K2Ce(PO4)2 (I41/amd): theory against experiment

Lattice constant c. Calculations give 17.76 Å with PBE+D3, 17.63 Å with r²SCAN+D3, 17.73 Å with rev-vdW-DF2, 17.66 Å with r²SCAN+D4, 17.56 Å with LDA, 17.83 Å with AM05, 17.61 Å with HSEsol, 17.69 Å with MS2, 17.93 Å with PBE, 17.72 Å with HSE06, 17.86 Å with rVV10, 17.75 Å with PBEsol, 17.72 Å with PBE0 and 17.72 Å with r²SCAN. Experiment gives 16.68 Å (diffraction).

Volume. Calculations give 16.17 Å³/atom with AM05, 16.04 Å³/atom with r²SCAN, 16.41 Å³/atom with rVV10, 16.3 Å³/atom with B3LYP, 16.27 Å³/atom with revPBE+D3, 15.44 Å³/atom with LDA, 16.7 Å³/atom with BEEF-vdW, 15.91 Å³/atom with HSE06, 15.97 Å³/atom with MS2, 16.16 Å³/atom with rev-vdW-DF2, 16.98 Å³/atom with vdW-DF2, 15.9 Å³/atom with PBE0, 15.99 Å³/atom with PBEsol and 16.52 Å³/atom with PBE. Measurements give 15.86 Å³/atom (diffraction).

Lattice constant a. Calculations give 6.991 Å with vdW-DF2, 7.002 Å with RPBE, 6.78 Å with HSEsol, 6.832 Å with HSE06, 6.921 Å with PBE, 6.879 Å with B3LYP, 6.762 Å with LDA, 6.841 Å with r²SCAN+rVV10, 6.86 Å with r²SCAN, 6.837 Å with SCAN, 6.884 Å with rev-vdW-DF2, 6.83 Å with PBE0, 6.872 Å with LAK and 6.88 Å with optB86b-vdW. Experiment gives 7.032 Å (diffraction).